Calculated properties

According to Stillinger-Weber (force field), Zn4SSe2Te in Pmm2 (+1.2% [100]/[010] shear strain) (remark: without LO-TO splitting) has a highest optical phonon frequency at Γ of 428 cm^-1.

At the HSE06 level, Ta2MoIr in Fm-3m shows a calculated band gap of 0.00 eV.

According to r²SCAN, Ca3FeCu2O6 in C2/m has a magnetic moment per atom of 0.29 μB/atom.

At the PBEsol level, MgCd2Zn2Te5 in R3m shows a lowest q = 0 optical phonon frequency ν_opt (minus sign if imaginary) of 22.17 cm^-1.

According to GFN1-xTB (tight binding), Rh in R-3m has an average volume per atom of 14.3 Å^3/atom. As measured, Rh (Fm-3m) has a volume of 13.75 Å³/atom (diffraction).

According to r²SCAN, MgWS4 in P2/c (under biaxial strain of -1.5% in the (100) plane) has an average volume per atom of 20.2 Å^3/atom.

According to rVV10, Zr3SSeTe4 in P3m1 has a density of 5.673 g/cm3, a mean nearest-neighbour (NN) spacing of 2.812 angstrom, an a of 3.919 angstrom, a cell parameter along the c axis of 19.70 angstrom and a mean first-shell distance at the Zr site of 2.822 angstrom.

According to r²SCAN+rVV10, Hf3Zr2S6Se4 in P3m1 has a me* of 0.75 m₀.

According to PBEsol, In2Ga4P3Sb3 in P3m1 has a lowest q = 0 optical phonon frequency ν_opt (minus sign if imaginary) of 26.51 cm^-1, an average lattice thermal conductivity at room temperature of 6.165 W m-1 K-1, an in-plane (⊥ c) lattice thermal conductivity at room temperature of 7.507 W m-1 K-1 and a directionally averaged lattice thermal conductivity at room temperature without isotope scattering of 6.225 W m-1 K-1.

At the PBEsol level, In3Ga3Sb2P4 in Cm ((001) plane strained biaxially by +1.6%, remaining dimensions unchanged) shows an elastic strain energy of 5.592 meV/atom and an average in-plane stress (tensile positive) of 2.152 GPa.

According to LDA, YAgSn2S4 in P2/m (+1% uniaxial strain along [001]) has an elastic strain energy of 0.496 meV/atom and a σ (uniaxial, tension positive) of 0.741 GPa.

According to PBEsol, Cs2MgCdBr6 in Fm-3m has an orientationally averaged electronic relative permittivity εr,∞ of 3.836, a polarization-averaged long-wavelength refractive index of 1.958 and a Δn (ne − no) of 0.000.

According to PBEsol, MnCoNi3 in Cm has an E_mix (ref. MnNi4 and MnCo4, both I4/m) of 15.78 meV/atom, a Voigt-Reuss-Hill Poisson ratio ν_VRH of 0.278, a polycrystalline longitudinal elastic wave velocity vl of 6.008 km/s, an aggregate shear-wave velocity VS of 3.329 km/s and a θD^el of 500.5 K.

At the r²SCAN level, Zn3HgS4 in Amm2 shows an average volume per atom of 22.1 Å^3/atom.

At the HSE06 level, CsCu3SSe in P3m1 shows a calculated band gap of 2.84 eV.

At the HSE06 level, SrYGa4 in I-4m2 shows an elastic constant C33 of 148.3 GPa, an elastic constant C44 of 44.49 GPa, a Voigt-Reuss-Hill Poisson ratio ν_VRH of 0.234, a polycrystalline longitudinal elastic wave velocity vl of 4.584 km/s, an aggregate shear-wave velocity VS of 2.702 km/s and a θD^el of 313.2 K.

According to HSE06, Zn2Ag2Al in I4/mmm has a ΔEf of -0.01 eV per atom.

At the PET-OMAD-S (machine-learned potential) level, YPd2Ge2 in I4/mmm (remark: without LO-TO splitting) shows a highest optical phonon frequency at Γ of 263 cm^-1.

According to r²SCAN, NiRu3Co4 in C222 has an average volume per atom of 12.0 Å^3/atom.

According to HSE06, NaLi3Be2TeS3 in Cm (remark: doubtful: the cell and its end members may not have kept one structure) has an E_mix (ref. NaLi3Be2S4 and NaLi3Be2Te4, both Cm) of 13.73 meV/atom.

At the PBEsol level, HfCo3 in Pm-3m shows an elastic constant C12 of 168.1 GPa, an elastic constant C44 of 115.2 GPa, a largest single-site spin moment (m_max) of 0.994 μB, a Voigt-Reuss-Hill Poisson ratio ν_VRH of 0.322, a polycrystalline longitudinal elastic wave velocity vl of 5.084 km/s and an aggregate shear-wave velocity VS of 2.606 km/s.

According to PBEsol, Sn3Pb5O12 in P1 (+0.5% biaxial strain in the (001) plane) has an average volume per atom of 14.8 Å^3/atom.

According to HSE06, AgGaSO5 in C2/c (at the lattice parameters of AgInSO5) has a calculated minimum direct band gap of 3.196 eV.

At the LDA level, RbTl2TaO4 in Cm shows a hole eff. mass (directional harmonic avg.) of 1.511 m₀.